Calculated properties

K2Ca2BiAs [#99]
functional: DFT-r2SCAN
mean electronic relative permittivity: 5.724
long-wavelength refractive index (mean over directions): 2.393

KRhS2 [#164]
functional: DFT-PBEsol
remark: doubtful
mean electronic relative permittivity: 9.897
long-wavelength refractive index (mean over directions): 3.146

CsKScBiTe4 [#10]
functional: DFT-r2SCAN
mean electronic relative permittivity: 8.422
long-wavelength refractive index (mean over directions): 2.902

CaMg2CdO4 [#65], biaxial ε∥ = +1.5%, (001) plane
functional: PBEsol+D3(BJ)
mean electronic relative permittivity: 4.104
long-wavelength refractive index (mean over directions): 2.026

BeZn2CdSeTe3 [#6], at 2 GPa
functional: HLE16
mean electronic relative permittivity: 6.049
long-wavelength refractive index (mean over directions): 2.459

ZnGa2STe2Se [P1], +1.6% biaxial strain in the (100) plane
functional: AK13
mean electronic relative permittivity: 6.548
long-wavelength refractive index (mean over directions): 2.559

Si2SeS3 [C2]
functional: DFT-PBEsol
mean electronic relative permittivity: 5.806
mean lattice thermal conductivity at 300 K: 7.628 W/(m K)
mean lattice thermal conductivity at 300 K with a single isotope of each element: 7.822 W/(m K)
long-wavelength refractive index (mean over directions): 2.410

Pb2CdS3 [Immm]
functional: DFT-r2SCAN
mean electronic relative permittivity: 11.53
long-wavelength refractive index (mean over directions): 3.396

RbAg2H2F [#139]
functional: DFT-PBEsol
remark: doubtful: two programs disagree under PBEsol
mean electronic relative permittivity: 8.926
long-wavelength refractive index (mean over directions): 2.988

KPtO6I [#149], biaxial ε∥ = -0.75%, (11-20) plane
functional: r2SCAN+D3(BJ)
mean electronic relative permittivity: 3.804
long-wavelength refractive index (mean over directions): 1.950

AlB2PAs2 [#44]
functional: DFT-PBEsol
remark: doubtful
mean electronic relative permittivity: 10.66
mean lattice thermal conductivity at 300 K: 93.21 W/(m K)
mean lattice thermal conductivity at 300 K with a single isotope of each element: 94.02 W/(m K)
long-wavelength refractive index (mean over directions): 3.264

In2SiGeO6 [P31m]
functional: DFT (LDA)
mean electronic relative permittivity: 3.949
long-wavelength refractive index (mean over directions): 1.987
birefringence (extraordinary less ordinary index): 0.066

MgHfIrGa [F-43m]
functional: DFT-PBEsol
remark: doubtful
mean electronic relative permittivity: 18.85
long-wavelength refractive index (mean over directions): 4.342

Mg2ZnCdO4 [#82]
functional: DFT-PBEsol
mean electronic relative permittivity: 4.156
long-wavelength refractive index (mean over directions): 2.039

Mg2HgZnTe2S2 [#42]
functional: DFT-PBEsol
remark: doubtful
mean electronic relative permittivity: 7.267
long-wavelength refractive index (mean over directions): 2.696

Zn2CdS2Se [#36]
functional: DFT-PBEsol
mean electronic relative permittivity: 6.557
long-wavelength refractive index (mean over directions): 2.561

ScSeCl [#216]
functional: DFT-PBEsol
remark: doubtful
mean electronic relative permittivity: 8.497
long-wavelength refractive index (mean over directions): 2.915

LiCa2NSe [P4/mmm]
functional: r2SCAN+D3(BJ)-ATM
remark: doubtful
mean electronic relative permittivity: 5.822
long-wavelength refractive index (mean over directions): 2.413

NaLi2AgI4 [I-42m]
functional: AK13
mean electronic relative permittivity: 2.796
long-wavelength refractive index (mean over directions): 1.672
birefringence (extraordinary less ordinary index): 0.026

SrPbBr3Cl [#25]
functional: DFT-r2SCAN
mean electronic relative permittivity: 3.880
long-wavelength refractive index (mean over directions): 1.970

Cs2Na2HgAs2 [#166]
functional: DFT-PBEsol
remark: doubtful
mean electronic relative permittivity: 5.999
long-wavelength refractive index (mean over directions): 2.449

Te2SeSO8 [#8], biaxial ε∥ = +3%, (010) plane
functional: HLE16
mean electronic relative permittivity: 3.920
long-wavelength refractive index (mean over directions): 1.980

cubic ZnTe
functional: PBEsol+U
mean electronic relative permittivity: 8.695
long-wavelength refractive index (mean over directions): 2.949
birefringence (extraordinary less ordinary index): 0.000
measured: electronic permittivity 7.28 (300 K), refractive index 2.719 (cubic, at 2000 nm)

YNbO4 [#13]
functional: SOGGA
mean electronic relative permittivity: 4.975
long-wavelength refractive index (mean over directions): 2.230

Zn5S3SeTe [#44]
functional: r2SCAN+D3(BJ)
mean electronic relative permittivity: 6.162
long-wavelength refractive index (mean over directions): 2.482

CaTiSnO5 [C2/c]
functional: DFT-PBEsol
mean electronic relative permittivity: 5.055
long-wavelength refractive index (mean over directions): 2.248

BaSrICl3 [#160]
functional: DFT-r2SCAN
mean electronic relative permittivity: 2.911
long-wavelength refractive index (mean over directions): 1.706
birefringence (extraordinary less ordinary index): -0.010

LaTaO4 [#36], uniaxial strain ε = -1% along [010]
functional: r2SCAN+D3(BJ)
mean electronic relative permittivity: 4.700
long-wavelength refractive index (mean over directions): 2.168
measured: unstrained LaTaO4 (monoclinic P21/c): electronic permittivity 4.63 (ceramic, 300 K, infrared reflectivity fit)

LaY2Tl3Se6 [#12]
functional: DFT-r2SCAN
mean electronic relative permittivity: 7.126
long-wavelength refractive index (mean over directions): 2.670

AlGa3P2Sb2 [#5], biaxial ε∥ = -1%, (100) plane
functional: DFT-PBEsol
remark: doubtful
mean electronic relative permittivity: 13.14
long-wavelength refractive index (mean over directions): 3.625

Zn2HfO4 [Cmmm]
functional: DFT-PBEsol
mean electronic relative permittivity: 4.659
long-wavelength refractive index (mean over directions): 2.158

Al3GaP2Bi2 [#5]
functional: DFT-PBEsol
remark: doubtful
mean electronic relative permittivity: 14.16
long-wavelength refractive index (mean over directions): 3.763